DFT results

KS (P-6m2) | r2SCAN | lowest zone-center optical phonon frequency (negative if imaginary): 105.8 cm-1 | lattice thermal conductivity at 300 K, averaged over x, y and z: 1.305 W/mK | 300 K lattice thermal conductivity (LTC) transverse to the c axis: 1.456 W/mK | isotopically pure lattice thermal conductivity κ_pure at 300 K, averaged over x, y and z: 1.307 W/mK
hafnium germanate (Cmmm, no. 65), ε_biax = +3% in the (001) plane, all other strains zero | vdW-DF-cx | calculated minimum direct band gap: 1.379 eV
Al3Co2Nb3 (P-62m, no. 189), lattice parameters set to Nb3Co2In3 values | r2SCAN | lowest zone-center optical phonon frequency (negative if imaginary): 112.2 cm-1
BiSc4Te4 (C2/m, no. 12) | HSE03 | density of electronic states g(E) within roughly 0.2 eV on either side of the Fermi level: 0.304 states/eV per atom
Li2RbSeCl (I4mm, no. 107) | r2SCAN | ΔHf: -1.70 eV per atom
AlBaSiF (P4/nmm, no. 129) | BLYP (remark: doubtful: it includes the strain energy of another functional's geometry) | ΔHf: -1.74 eV per atom
CB4Cl6O (R3m), at 4.5 GPa | HSE06+D3(BJ) | mean atomic volume: 17.2 Å³/atom; vs lab value: CB4Cl6O (R3m) at ambient pressure: volume 22.69 Å³/atom (292 K, diffraction)
Hg3AuPt2 (P4/mmm, no. 123), under 3 GPa | LDA | mean atomic volume: 17.1 Å³/atom
Zr6N2O (P-31m, no. 162) | r2SCAN | ρ(300 K): 74.6 μΩ-cm
AuNaHPS4 (P1, no. 1) | PBEsol (remark: doubtful: the cell and its end members may not have kept one structure) | mixing energy relative to Au2HPS4 and Na2HPS4 in the P1 structure: -0.812 meV/atom
PbZrCaSrO6 (R3, no. 146), -1.6% [1-100] uniaxial strain | r2SCAN+rVV10 | E(ε) − E(0): 2.090 meV/atom | σ (uniaxial, tension positive): -2.990 GPa
Pt3YP (I4mm, no. 107) | r2SCAN+SOC | mean atomic volume: 17.3 Å³/atom
ZnN (F-43m), on the lattice of CoN | r2SCAN | density of electronic states g(E) within roughly 0.2 eV on either side of the Fermi level: 0.593 states/eV per atom | mean magnitude of the group velocity on the Fermi surface: 5.584 10⁵ m/s
ZrSnSi2O7 (C2, no. 5) | mTASK (remark: doubtful) | electron effective mass: 1.42 mₑ
Cs4IF3 (Pm-3m, no. 221) | PBEsol | mean electronic dielectric constant ε∞: 2.413 | polarization-averaged long-wavelength refractive index: 1.553 | optical birefringence (extraordinary minus ordinary): 0.000
TlRb2CO3F (P21/m, no. 11) | PBEsol (remark: doubtful) | directionally averaged hole effective mass (harmonic mean): 4.744 mₑ
CdZn2HgTe4 (Pm, no. 6) | PBEsol | mean atomic volume: 30.9 Å³/atom
cubic VCsF3 | PBEsol | ΔHf: -2.56 eV per atom
InAuPt2 (P4/mmm, no. 123) | r2SCAN | single-crystal elastic constant C13: 165.7 GPa | single-crystal elastic constant C33: 255.1 GPa | single-crystal elastic constant C44: 76.13 GPa | Poisson's ratio (Hill): 0.352 | speed of sound (longitudinal, polycrystalline): 3.973 km s⁻¹ | S-wave velocity of the polycrystalline material: 1.897 km s⁻¹
HfSrAs2O8 (P-3m1, no. 164) | AM05+U | calculated minimum direct band gap: 3.978 eV
Ba2BN2Cl (R-3m, no. 166) | PET-OMAD-S (machine-learned potential) | single-crystal elastic constant C11: 72.16 GPa | single-crystal elastic constant C12: 37.28 GPa | single-crystal elastic constant C13: 29.16 GPa | single-crystal elastic constant C33: 54.56 GPa | single-crystal elastic constant C44: -1.56 GPa
SiSn (Pmma, no. 51), under 4 GPa | mBJ (remark: doubtful: the gap is so narrow that the bands may be crossed or inverted) | calculated bandgap: 0.14 eV
TaRuN (P4/nmm) | HSE06 | mean atomic volume: 11.8 Å³/atom
rhombohedral bismuth iron oxide, -1.5% [0001] uniaxial strain, lateral dimensions fixed | PBEsol+DMFT | calculated bandgap: 2.98 eV
ScY2 (Cmcm, no. 63) | SG4 | density of electronic states g(E) within roughly 0.4 eV on either side of the Fermi level: 1.695 states/eV per atom
VHfGe (P4/nmm, no. 129) | HSE06 | density of electronic states g(E) within roughly 0.4 eV on either side of the Fermi level: 0.324 states/eV per atom
Ir2Cu2Ni (C2/m) | PBEsol (remark: doubtful: it relaxed to a cell whose proportions differ from the given one's by over 8%) | single-crystal elastic constant C13: 144.3 GPa | single-crystal elastic constant C33: 399.2 GPa | single-crystal elastic constant C44: 92.39 GPa | highest spin magnetic moment among all atomic sites: 0.156 μ_B | Poisson's ratio (Hill): 0.296 | speed of sound (longitudinal, polycrystalline): 5.206 km s⁻¹
NaKGe2H6 (Pm, no. 6) | r2SCAN | electron effective mass: 0.39 mₑ
Hg2Zn4S3Se3 (P3m1), +2% uniaxial strain along [0001] | HSE06 | calculated bandgap: 1.42 eV
Al2NP (R3m, no. 160) | HSEsol | calculated minimum direct band gap: 0.253 eV
Heusler SnFe2Ti (Fm-3m, no. 225) | r2SCAN | mean atomic volume: 13.4 Å³/atom; vs lab value: volume 13.96 Å³/atom (diffraction)
Zr4B2SbS (P-6m2) | PBEsol | modulus of rigidity (Hill average): 94.49 GPa | Young's modulus E in the Hill approximation: 231.5 GPa | single-crystal elastic constant C11: 244.9 GPa | single-crystal elastic constant C12: 76.17 GPa | single-crystal elastic constant C13: 90.24 GPa | single-crystal elastic constant C33: 262.5 GPa